Task: estimate the r²SCAN result for barium lanthanum zinc oxide (BaLa2ZnO5) in No. 140 (using r2SCAN+D4 cell and atomic positions) (remark: of the electrons alone, at long wavelengths).
Answer: real part of the refractive index 2.11 and refractive index anisotropy (Δn) 0.0292

Q: What does PET-OMat, Reuss's bound at 300 K, on a structure that the potential relaxed and DFT didn't give for B1 calcium selenide?
A: The incompressibility is 46 GPa.
When it is measured, the bulk modulus is 51 GPa.

Task: estimate the r²SCAN result for livingstonite HgSb4S8.
Answer: volume per atom 25.4 A^3/atom
Experiment gives HgSb4S8 (C2/c) a volume of 24.06 Å³/atom (diffraction).

Task: estimate the B3LYP result for wurtzite zinc(II) oxide in No. 186 (r²SCAN-relaxed geometry).
Answer: calculated bandgap 2.88 eV
As measured, ZnO (P63mc) has a band gap of 3.2 eV (wurtzite).

Q: What does r²SCAN0 give for spinel V2CuS4?
A: The net spin moment is 0.43 μB/atom.

Q: What does HSE06 with spin-orbit coupling give for cesium silver antimony chloride double perovskite in No. 225 (structure from r2SCAN with the rVV10 vdW correction)?
A: The calculated Eg^dir is 3.16 eV.

Task: estimate the rev-vdW-DF2 result for tungsten in No. 229.
Answer: longitudinal acoustic velocity (vL) 5.21 km/s, shear wave velocity 2.82 km/s and Debye temperature 373 K
Experiment gives it a longitudinal speed of sound of 5410 m/s, a transverse speed of sound of 2870 m/s, or 2.87 km/s (bcc) and a Debye temperature of 315 K (average value).

Task: estimate the rVV10 result for RbPSe6 in Pca21.
Answer: volume per atom 29.3 A^3/atom
Measurements on it find a volume of 28.92 Å³/atom (293 K, diffraction).

Q: What does G0W0@r²SCAN, plus r²SCAN's shift by spin-orbit coupling give for rubidium tetrachloroaurate in No. 15 (structure from r2SCAN with the rVV10 vdW correction)?
A: The calculated bandgap is 4.24 eV.
Measurements on it find an optical gap of 2.37 eV (layered ABX4 type, monoclinic, powder absorption spectroscopy).

Q: What does r²SCAN give for nantokite (cuprous chloride)?
A: The maximum Gamma-point phonon wavenumber with the LO-TO correction is 194 cm-1 and the zone-center LO phonon frequency is 194 cm-1.
As measured, CuCl (F-43m) has a zone-centre LO phonon of 220 cm⁻¹.

Q: What does optB86b-vdW give for PbFeO4B in No. 62?
A: The local spin moment on Fe is 3.42 Bohr magnetons.

Task: estimate the RPBE result for barium magnesium niobate in No. 164 (remark: of the electrons alone, at long wavelengths).
Answer: real part of the refractive index 2.18 and refractive index anisotropy (Δn) 0.0457

Q: What does DFT-LDA give for CePt in Cmcm?
A: The formation energy is -0.94 eV atom⁻¹.
Experimentally, it has a formation enthalpy of -207.6 kJ/mol (298 K, high temperature calorimetry).

Task: estimate the B3LYP result for lacunar spinel Mo4GaS8 in No. 216.
Answer: calculated Eg^dir 1.35 eV

Task: estimate the DFT-LDA result for wurtzite CdSe in P63mc (remark: of the electrons alone, at long wavelengths).
Answer: real part of the refractive index 2.86 and refractive index anisotropy (Δn) 0.00329
As measured, it has a refractive index of 2.5 (infrared transparency range) and a size of the birefringence of 0.019 (single crystal, positive (ne > no)).

Q: What does RPBE give for Cr2O3 in R-3c (remark: without LO-TO splitting)?
A: The highest phonon wavenumber at q = 0 (without LO–TO splitting) is 593 cm-1.